Simulation summary

Calculations on Zr$_8$B$_5$AsN$_4$ (R$\bar{3}$m, no. 166) with DFT (r2SCAN) (remark: the magnetic order is undecided) yield a largest atomic moment of 0.05 μB, a magnetisation of 0.01 T and a size of the spin polarisation at Fermi level of 3 %. Calculations on NiCrO4 (Cmcm) with hybrid DFT (HSE06) yield a computed least direct gap of 2.95 eV. Calculations on Ti3O5 (Cmcm) with DFT (r2SCAN) yield a shear modulus of 68 GPa and a Young's modulus of 183 GPa. With DFT (r2SCAN), we obtain for Ca16Hf15TeO48 (P1) a bulk modulus of 159 GPa. With DFT (r2SCAN), we obtain for the (10-12) surface of AlHf3N2 (P63/mmc) a work function of 3.52 eV. With r2SCAN+U, we obtain for Mg$_3$NiV$_4$P$_{16}$O$_{48}$ (P2, no. 3) a bulk modulus of 69 GPa. Calculations on Ga2Al4CrV4SiO24 (P1) (pH: 7) with a Pourbaix diagram (r2SCAN, with tabulated energies of ions and oxides) yield a driving force to decompose in water at pH 7 and 1.23 V of 0.07 eV per atom, a share of its atoms other than O and H that dissolve or leave as gas at pH 7 and 1.23 V of 33 % and a volume of the solids with oxygen that it turns into at pH 7 and 1.23 V, over its own of 0.8. Calculations on ZnMo$_2$O$_4$ (C2/c, no. 15) with r2SCAN+U yield a density of 6.27 g/cm³. With DFT (r2SCAN), we obtain for Ti$_2$CoAl$_3$ (P6$_3$/mmc, no. 194) a bulk modulus of 135 GPa. Calculations on the (010) surface of Cs2LiAlAs2 (Ibam) with r2SCAN+rVV10 yield a surface energy of 0.17 J/m². Calculations on Ti$_3$N$_2$ (C2/m, no. 12) with DFT (r2SCAN) yield an energy of formation of -1.68 eV per atom. With DFT (r2SCAN), we obtain for macedonite (lead titanate) an electronic permittivity by r2SCAN of 5.94. As measured, it has an electronic permittivity of 7 (300 K). Calculations on BaTb$_2$Rh$_3$Ir$_3$ (P$\bar{3}$m1, no. 164) with DFT (r2SCAN) yield a shear modulus of 48 GPa and a Young's modulus of 130 GPa. With DFT (r2SCAN), we obtain for Y$_4$MnS$_7$ (Cm, no. 8) a largest atomic moment of 4.35 μB, a magnetisation of 0.00 T and a lead of parallel spins over the best other order of -8 meV per magnetic atom. With r2SCANh, we obtain for Ca$_{15}$Sc(BO$_3$)(SeO$_3$)$_{15}$ (P1, no. 1) a volume of 13.9 Å³ per atom. Calculations on LiNi$_4$CrO$_6$ (C2/m, no. 12) with r2SCAN+U+rVV10 yield a largest atomic moment of 2.48 μB, a magnetisation of 0.00 T and a lead of parallel spins over the best other order of -62 meV per magnetic atom. Calculations on trirutile magnesium antimonate with DFT (r2SCAN) yield a density of 5.99 g/cm³ and a cohesive energy of 4.60 eV/atom. In experiments on it, the density is 5.7 g/cm³ (bystromite, natural mineral). With DFT (r2SCAN), we obtain for the (131) facet of SmCo2RuB2 (Cmmm, No. 65) a surface energy of 2.16 J/m². With DFT (r2SCAN), we obtain for Be$_3$(PO$_4$)$_2$ (beryllium phosphate) (R3, no. 146) an energy of formation of -2.67 eV per atom. Calculations on K$_2$Pb$_2$O$_3$ (I2$_1$3, no. 199) with hybrid DFT (HSE06) yield an energy of formation of -1.23 eV per atom. Calculations on In2WO6 (P42/mnm) with DFT (LDA) yield a bulk modulus of 201 GPa. Calculations on Ti2ClF7 (C2/c) with DFT (r2SCAN) yield a volume of 19.9 Å³ per atom. Calculations on WMoCo$_2$B$_2$ (Pmn2$_1$, no. 31) with DFT (r2SCAN) yield a computed band gap of 0.00 eV. With DFT (r2SCAN), we obtain for Ba$_8$Sr$_7$Pd(O$_2$)$_{16}$ (P1, no. 1) an energy of formation of -1.93 eV per atom.